{"compound": "Ru3Rh", "space_group": "Pm-3m", "method": "DFT-PBEsol", "volume per atom [A^3/atom]": 13.4}
{"compound": "ordered SrHf0.5Ti0.5O3", "space_group": "C2/m", "method": "DFT-PBE", "volume per atom [A^3/atom]": 13.1}
{"compound": "ordered CdS0.8Se0.2", "space_group": "Cm", "method": "PET-OMat-S (machine-learned potential)", "volume per atom [A^3/atom]": 26.9}
{"compound": "GeBr4", "space_group": "P21/c", "system": "+4.5% biaxial strain in the (001) plane", "method": "r2SCAN+D3(BJ)", "volume per atom [A^3/atom]": 36.5, "expt.": "unstrained GeBr4 (P21/c): volume = 34.68 Å³/atom (93 K, diffraction)"}
{"compound": "PrDy2CrS6", "space_group": "Cmc21", "method": "DFT-PBE", "volume per atom [A^3/atom]": 23.7}
{"compound": "SnSi5Ge6", "space_group": "P-4m2", "method": "PET-OMAD-S (machine-learned potential)", "volume per atom [A^3/atom]": 22.3}
{"compound": "SiSCl2", "space_group": "C2/m", "method": "vdW-DF", "volume per atom [A^3/atom]": 25.3}
{"compound": "InGaAlSb3", "space_group": "Imm2", "method": "PET-OMat-S (machine-learned potential)", "volume per atom [A^3/atom]": 32.2}
{"compound": "tetragonal lead titanium oxide", "system": "(110) in-plane biaxial strain of -1.5%", "method": "PET-OMat-S (machine-learned potential)", "remark": "doubtful: it relaxed to a cell whose proportions differ from the given one's by over 8%", "volume per atom [A^3/atom]": 13.7, "expt.": "unstrained PbTiO3 (P4mm): volume = 12.63 Å³/atom (diffraction)"}
{"compound": "IrV3O6", "space_group": "R3m", "system": "(0001) in-plane biaxial strain of -1.5%", "method": "PET-OMAD-S (machine-learned potential)", "volume per atom [A^3/atom]": 20.0}
{"compound": "GdInN2", "space_group": "R-3m", "method": "PET-OMat-S (machine-learned potential)", "volume per atom [A^3/atom]": 14.3}
{"compound": "ordered Sn0.25Ge0.125Si0.625", "space_group": "Cm", "method": "DFT-PBE", "volume per atom [A^3/atom]": 24.4}
{"compound": "In7AlAs8", "space_group": "Pmm2", "system": "+3% biaxial strain in the (001) plane", "method": "PET-OMAD-S (machine-learned potential)", "volume per atom [A^3/atom]": 28.2}
{"compound": "CsPt2Se3", "space_group": "R-3m", "system": "under 6 GPa", "method": "DFT-PBE", "volume per atom [A^3/atom]": 25.2}
{"compound": "B2AsSb", "space_group": "R3m", "method": "DFT-PBEsol", "volume per atom [A^3/atom]": 15.7}
{"compound": "InAl2N3", "space_group": "P3m1", "system": "under uniaxial strain of +2% in the [11-20] direction", "method": "PET-OMat-S (machine-learned potential)", "volume per atom [A^3/atom]": 12.5}
{"compound": "NbRu2Pt", "space_group": "Fm-3m", "method": "DFT (r2SCAN)", "volume per atom [A^3/atom]": 15.2}
{"compound": "Co (cobalt metal)", "space_group": "Fm-3m", "method": "RPBE", "volume per atom [A^3/atom]": 11.2, "expt.": "volume = 11.17 Å³/atom (diffraction)"}
{"compound": "Ge2Sb2S5", "space_group": "Cm", "method": "DFT (r2SCAN)", "volume per atom [A^3/atom]": 24.9}
{"compound": "Cu2ZnSnSe4", "space_group": "I-42m", "system": "-0.75% biaxial strain in the (100) plane", "method": "DFT-PBEsol", "volume per atom [A^3/atom]": 22.6, "expt.": "unstrained Cu2ZnSnSe4 (I-42m): volume = 22.93 Å³/atom (diffraction)"}
{"compound": "ordered Ge0.1875Si0.8125", "space_group": "Cm", "system": "under uniaxial strain of +2% in the [100] direction", "method": "DFT-PBE", "volume per atom [A^3/atom]": 21.4}
{"compound": "CaPbZr2O6", "space_group": "Amm2", "method": "MACE-MPA-0 (machine-learned potential)", "volume per atom [A^3/atom]": 14.7}
{"compound": "TiFe3Ge8", "space_group": "C222", "method": "DFT (LDA)", "volume per atom [A^3/atom]": 14.1}
{"compound": "Pt4GeSi3", "space_group": "Pm", "system": "+1% uniaxial strain along [100]", "method": "DFT (LDA)", "volume per atom [A^3/atom]": 15.1}